{"formula": "Sn2TeSe", "sg": "Pmn21, orthorhombic", "xc": "an independent-particle absorption spectrum (r²SCAN, shifted to G0W0's gap)", "absorption coefficient at 1064 nm [per μm]": 0.00, "birefringence at 1064 nm": 0.494, "refractive index at 1064 nm": 4.50, "calculated height of the onset of absorption above the band gap [eV]": 0.43}
{"formula": "Ba2Pt", "sg": "Fm-3m, cubic", "xc": "r²SCAN+rVV10", "formation energy [eV per atom]": -0.7}
{"formula": "SrGa2N2", "sg": "R-3m", "xc": "r²SCAN", "volume [Å³ per atom]": 14}
{"formula": "Sb2SeS2", "sg": "R3m, rhombohedral", "xc": "HSE06", "calculated band gap [eV]": 0.7, "experiment": "Sb2SeS2 (alloy, Pnma): band gap = 1.42 eV (film, optical transmission)"}